First-principles data

FeHfGe in P31m
functional: DFT-r2SCAN
DOS within ~0.4 eV of EF: 0.595 states/eV per atom

AlInO3 in R3c, Sn-on-Al substitution (SnAl), 1 in 8
functional: DFT-PBE
remark: doubtful: it includes the strain energy of another functional's geometry
substitution energy: 5.5 eV

body-centered cubic potassium, (0 0 1) slab, 13.0 Å film
functional: DFT (LDA)
DOS within ~0.2 eV of EF: 0.653 states/eV per atom

Sn3VS8 in P-3m1, atomically thin sheet, 2 layers
functional: PBE+D3(BJ)
remark: doubtful: the cells may differ in a second way, such as a distortion that only some of them made, so their differences needn't come from the stated change
DOS within ~0.2 eV of EF: 0.261 states/eV per atom
near-EF spin polarization: 90.94 %
maximum atom-resolved spin moment: 0.911 Bohr magnetons

phenacite-type germanium nitride, Al-on-Ge substitution (AlGe), 1 in 12
functional: DFT-PBE
substitution energy: -1.3 eV

SnTaS2Se2 in Pm
functional: rev-vdW-DF2
compression modulus: 31 GPa

SnSi2Ge3 in P3m1
functional: MACE-MPA-0 (machine-learned potential)
lowest optical phonon frequency at Γ (imaginary shown as negative): 57.52 1/cm

Nb4Ta2N3 in C2/m
functional: DFT-PBEsol
average distance d_avg from Nb to the 3 nearest atoms: 2.151 Å
average distance d_avg from Ta to the 3 nearest atoms: 2.139 Å

γ-TaNO, (1 0 0) slab, 12.4 Å film
functional: DFT-PBEsol
ionization energy: 6.9 eV

SnSiGe2 in Pmm2, neutral interstitial H atom (H_i), 32-atom cell, from the pure elements
functional: PET-OMAD-S (machine-learned potential)
formation energy: 0.9 eV

Sn2SSe3 in P21/m
functional: PET-OMAD-S+D3(BJ) (machine-learned potential)
remark: doubtful: it relaxed to a cell whose proportions differ from the given one's by over 8%
compression modulus: 44 GPa

HfTiNbN3 in Imm2, (010) surface, 4.4 Å film
functional: DFT-PBEsol
E_vac − EF: 2.8 eV

Co2La2O3Se2 in I4/mmm, (1 0 0) slab, 6.0 Å film
functional: DFT (LDA)
remark: not the ground state
DOS within ~0.2 eV of EF: 0.617 states/eV per atom
near-EF spin polarization: -60.64 %
maximum atom-resolved spin moment: 1.764 Bohr magnetons

GaAlIn2O6 in R3
functional: DFT-PBE
heat of formation: -1.9 eV/atom

HfTi2CN2 in P3m1, neutral interstitial B atom (B_i), 24-atom cell, from the pure elements
functional: DFT-PBE
formation energy: 3.3 eV

Cr4AlCuS8 in I-4m2, Sb-on-S substitution (SbS) (next to 3 Cr and 1 Cu), 1 in 16
functional: DFT (LDA)
calculated highest occupied to lowest unoccupied eigenvalue gap: 0.000 eV

NiFeB2 in P21/m, (0 1 0) slab, 7.5 Å film
functional: DFT-PBE
remark: doubtful
electron affinity: 5.3 eV

α-gallium oxide
functional: DFT-PBEsol
lattice constant a: 5.006 Å
c-axis length: 13.46 Å
volumetric mass density: 6.394 g/cm^3
mean nearest-neighbour distance: 1.932 Å
shortest interatomic distance: 1.932 Å
measured: a = 4.982, c = 13.433 Å (powder), density 6.4762 g/cm³ (α (corundum), 297 K, X-ray density)

SnSi2O6 in C2, neutral missing O atom (VO) (site 2 of 3), 36-atom cell, from the pure elements
functional: DFT-r2SCAN
remark: doubtful: it includes the strain energy of another functional's geometry
formation energy: 5.7 eV

IrSi2, thin (111)-oriented layer, about 10 Å thick
functional: BLYP
DOS within ~0.2 eV of EF: 0.607 states/eV per atom

TiMoRh3Co3 in P4mm, neutral Mo vacancy, 32-atom cell
functional: DFT-PBEsol
remark: doubtful
net spin magnetization integrated over the cell: 1.524 Bohr magnetons
maximum atom-resolved spin moment: 0.233 Bohr magnetons

Nb3CN2 in P-6m2, (11-20) surface, 6.0 Å film
functional: r²SCAN+D3(BJ)
DOS within ~0.2 eV of EF: 0.564 states/eV per atom

BP (boron phosphide) in P63/mmc, atomically thin sheet, 4 layers
functional: DFT-PBE
electron affinity: 5.3 eV

PbCa2BaO in P4/mmm, neutral missing Ba atom (VBa), 30-atom cell, from the pure elements
functional: DFT-PBE
formation energy: 1.6 eV

Al2Ru, thin (10-10)-oriented layer, about 15 Å thick ({211} on the underlying cubic axes), with Mg for the outermost Al
functional: revPBE
E_vac − EF: 3.2 eV

PtTe in R-3m, Sb substituting for Te, 12.5% Sb
functional: rev-vdW-DF2
DOS within ~0.4 eV of EF: 0.497 states/eV per atom

Cu2SrO2 in I41/amd, Co-on-Cu substitution (CoCu), 25% Co
functional: DFT-PBE
net spin magnetization integrated over the cell: 2 Bohr magnetons
maximum atom-resolved spin moment: 1.750 Bohr magnetons

HfZrO4 (HZO) in P-421m, (0 0 1) slab, 12.9 Å film
functional: DFT-PBEsol
E_surf: 1.8 J m⁻²

β-NaFeO2-type magnesium silicon nitride
functional: HSE06@PBE
calculated Eg^dir: 5.778 eV
measured: MgSiN2 (Pna21): smallest direct gap 6.35 eV (film, optical transmittance)

Ga3PAsSb in Imm2, (100) surface, 10.1 Å film
functional: DFT (LDA)
electron affinity: 4.5 eV

CaNa4CS in P-6m2
functional: DFT-PBEsol
lattice constant a: 4.491 Å
c-axis length: 8.601 Å

Zr (zirconium), thin (111)-oriented layer, about 10 Å thick, with Ta for the outermost Zr
functional: DFT-PBEsol
mean nearest-neighbour distance: 2.920 Å
height difference Δz between the highest and lowest atoms: 7.208 Å
minimum distance d_min from a substitution site to any atom in the rest of the slab: 2.920 Å